Calculations on PtCu2Au in P4/mmm with r2SCAN yield an E_f of -0.13 eV/atom.
With r2SCAN, we obtain for monoclinic K₄Os₂O₉ in C2 an E_f of -1.53 eV/atom.
Calculations on triclinic CrSbO₂F₆ in P-1 with r2SCAN+U+rVV10 yield an E_f of -2.17 eV/atom.
With r2SCAN, we obtain for Zr5ZnSb3 in P63/mcm an E_f of -0.81 eV/atom.
Calculations on Co2NiAl in I-4m2 with r2SCAN yield an E_f of -0.25 eV/atom.
With r2SCAN+rVV10, we obtain for monoclinic MnZrSe₄ in P2/m an E_f of -1.06 eV/atom.
Calculations on hexagonal Sr₂Mg₆Au₃ in P-62m with r2SCAN yield an E_f of -0.42 eV/atom.
Calculations on monoclinic Nb₃NiSi₃ in C2/m with r2SCAN yield an E_f of -0.69 eV/atom.
With r2SCAN, we obtain for Rh4Zn3Al in P4/mmm an E_f of -0.65 eV/atom.
With r2SCAN+rVV10, we obtain for La5As4Se in C2/m an E_f of -1.97 eV/atom.
Calculations on Cs3TmBi2S6 in C2/m with r2SCAN+rVV10 yield an E_f of -1.35 eV/atom.
With r2SCAN, we obtain for Fe5Co3 in R-3m an E_f of -0.18 eV/atom.
Calculations on orthorhombic Mg₅Ni in Pmma with r2SCAN yield an E_f of 0.00 eV/atom.
With r2SCAN+rVV10, we obtain for triclinic C₁₃H₁₅FN₂O₃ in P-1 an E_f of -0.23 eV/atom.
Calculations on monoclinic CoInGa₂O₆ in C2/c with r2SCAN+U yield an E_f of -1.80 eV/atom.
With r2SCAN, we obtain for orthorhombic NaCuCd₂F₈ in Cmmm an E_f of -2.29 eV/atom.
Calculations on cubic Fr₂NaHoBr₆ in Fm-3m with r2SCAN+rVV10 yield an E_f of -2.09 eV/atom.
With r2SCAN, we obtain for tetragonal Y₃Rh₂Ir in P4/mmm an E_f of -0.88 eV/atom.
Calculations on triclinic RbKSnSeS₂ in P-1 with r2SCAN+rVV10 yield an E_f of -1.10 eV/atom.
With r2SCAN, we obtain for SrPuIrO6 in P-31c an E_f of -2.23 eV/atom.
Calculations on orthorhombic C₅H₄N₂O₂ in Pnma with r2SCAN+rVV10 yield an E_f of -0.28 eV/atom.
Calculations on orthorhombic UReB₄ in Cmmm with r2SCAN yield an E_f of -0.58 eV/atom.
Calculations on hexagonal Pd₂Sn in P6₃/mmc with r2SCAN yield an E_f of -0.50 eV/atom.
With r2SCAN+rVV10, we obtain for triclinic C₁₇H₁₄N₂O₃ in P-1 an E_f of -0.17 eV/atom.
Calculations on L21 Ni₂MnSn with r2SCAN yield an E_f of -0.24 eV/atom. Experimentally, Ni2MnSn (Fm-3m) has a formation enthalpy of -118.8 kJ/mol, or -0.3078 eV/atom (298 K, direct reaction calorimetry).
Calculations on monoclinic BiCu₂Cl₆ in C2 with r2SCAN+U+rVV10 yield an E_f of -0.86 eV/atom.
With r2SCAN, we obtain for rhombohedral PrNdN₂ in R-3m an E_f of -1.54 eV/atom.
Calculations on rhombohedral La₂Fe₅Co₁₂ in R-3m with r2SCAN yield an E_f of -0.01 eV/atom.
With r2SCAN, we obtain for Pd2CuAu3In3 in P-62m an E_f of -0.26 eV/atom.
Calculations on monoclinic Pd₆AgAu₅ in P2/m with r2SCAN yield an E_f of -0.10 eV/atom.
With r2SCAN, we obtain for monoclinic Ca₄Rh₃ in C2/c an E_f of -0.36 eV/atom.
Calculations on orthorhombic Ra₂YV₃O₈ in Cmmm with r2SCAN+U yield an E_f of -2.85 eV/atom.